Simulation summary

At the RPBE level, the (0001) surface of Co7Si18 in R-3m (remark: on (0001), nearest to Si) shows an E_a(H2(g) dissociative adsorption, RPBE) of 0.55 eV and an E_TS for H2 dissociation in RPBE of 0.55 eV.
At the r²SCAN level, Mn1 O4 V2 in Fd-3m, cubic shows an E_f of -2.5 eV per atom.
At the r²SCAN level, the (100) surface of Ba3ZnO4 in Pmc21 shows a surface energy σ of 0.5 J/m².
According to G0W0 with spin-orbit coupling, In2 Li9 N5 in P-1, triclinic has a computed band gap of 2.6 eV.
At the HSE level, Sr3Al3TaSi2O14 in P321 shows an E_f of -3.2 eV per atom.
According to r²SCAN, Cd31CmPTe23S8 in Cm, monoclinic (remark: the magnetic order is undecided) has a highest magnetic moment on any atom of 6.69 Bohr magnetons, a magnetization of 0.04 T and a ferromagnetic stabilization energy relative to the lowest competing magnetic order of 0.0 meV per magnetic atom.
At the r²SCAN+rVV10 level, F6 S1 Sn4 in R3, rhombohedral shows a magnetic moment of 0.0 μ_B/atom.
According to HSE06+D3, In1 K1 Se2 in C2/c, monoclinic has a computed direct band gap of 2.54 eV, a computed band-gap energy (incl. SOC) of 2.43 eV, a density of 4.37 g/cm³ and a decomposition energy (negative if stable) of 31 meV per atom. In the lab, In1 K1 Se2 (C2/c) shows an optical gap of 2.71 eV (at an unstated temperature, from a Tauc plot of absorption, on a film) and a band gap of 2.71 eV (film, UV/visible spectroscopy).
At the r²SCAN level, a dilute Cu impurity in B4 Co3 Fe1 in Pm, monoclinic shows a ΔH_sol(Cu) of 0.33 eV, a Cu dissolution enthalpy under solute-saturated conditions of 0.33 eV, a relaxation volume of the Cu solute of 0.5 Å3 and a solution enthalpy difference (at saturation minus from the element) of 0.00 eV.
At the HSE level, Al1 Ca2 Nb1 O6 in P2_1/c, monoclinic shows a computed direct band gap of 5.17 eV.
According to r²SCAN, Al8 C3 N4 in R-3m, rhombohedral (spin polarization neglected) has a density of 3.11 g/cm³ and an E_coh per atom of 5.63 eV per atom.
According to r²SCAN+rVV10, Cl2 Zn1 in P4_2/mnm, tetragonal has an average electron effective mass of 0.38 m₀.
According to r²SCAN, matlockite-type CaHCl has a volume of 17 Å³/atom. Measurements on CaHCl (P4/nmm) find a volume of 16.96 Å³/atom (diffraction).
According to r²SCAN, a Co3 Nb4 Ni1 Sn4(111) slab in P-43m, cubic (spin polarization neglected) has a surface energy σ of 2.0 J/m².
According to r²SCAN, a dilute O solute in Sc4Hf8Ta4C15 in P2/m has a heat of solution of oxygen on the carbon sublattice of -7.34 eV, an E_sol(O_C) at the solubility limit of -0.59 eV and an O_C defect relaxation volume ΔV_rel of -3.6 Å3.
At the optB86b-vdW level, F12 Ni1 V2 in R-3, rhombohedral shows an E_f of -2.6 eV per atom.
According to r²SCAN, Mg2RhSi in P63/mmc has an E_f of -0.6 eV per atom.
At the r²SCAN level, the (021) surface of Pa3O in Immm shows a surface energy σ of 1.6 J/m².
At the GGA-PBEsol level, Sc3CO2 in C2/m shows a bulk modulus K of 181 GPa.
According to GGA-PBEsol, ordered Cs0.5Rb0.5Sc2Hf3N6 in P2/m, monoclinic has a volume of 13 Å³/atom.
At the r²SCAN+U level, In2 O7 V2 in C2/m, monoclinic shows a density of 5.02 g/cm³.
According to r²SCAN, H in an interstitial position in Ni9 Pt2 Sb1 in P-3m1, trigonal (remark: in a cell of 12 atoms) has a binding energy of a single interstitial H atom of -0.04 eV and a partial atomic volume of a single added H atom of 1.4 Å3.
At the r²SCAN+rVV10 level, KBa2Ge3SbSe in C2/m shows a shear modulus μ of 19 GPa and a tensile modulus of 47 GPa.
According to HSE, BaB5C2N2H3 in Cmc2_1, orthorhombic has a volume of 10 Å³/atom.
At the r²SCAN level, Mo3Co2Si3 in Cmcm (elements: metals) shows a minimum site-exchange energy of two unlike atoms of 2.45 eV.
At the HSE level, Sr4YBi2AlO12 in P-1 shows a computed band gap of 3.0 eV.
According to r²SCAN, ordered Zn2In0.75Ga1.25O5 in R3m, rhombohedral has a shear modulus μ of 57 GPa and a tensile modulus of 154 GPa.
According to HSE, Ca1 O3 S1 in P6_3, hexagonal has a computed band gap of 4.1 eV.
At the r²SCAN, against HSE06's band edges level, substitutional K on the Ba site in double perovskite Ba2InNbO6 shows a dopant acceptor ionization energy E_A − E_V of 0.58 eV and a deepest defect level measured from the nearest band edge of 0.58 eV.
According to r²SCAN, S1 Sc4 Se2 in Cmmm, orthorhombic has a shear modulus μ of 43 GPa and a tensile modulus of 110 GPa.
According to r²SCAN, N1 Sc3 Zr1 in Pm-3m, cubic has a magnetic moment of 0.0 μ_B/atom.
According to r²SCANh, Sr2CdGe3(PO4)6 in Cm has an E_f of -2.4 eV per atom.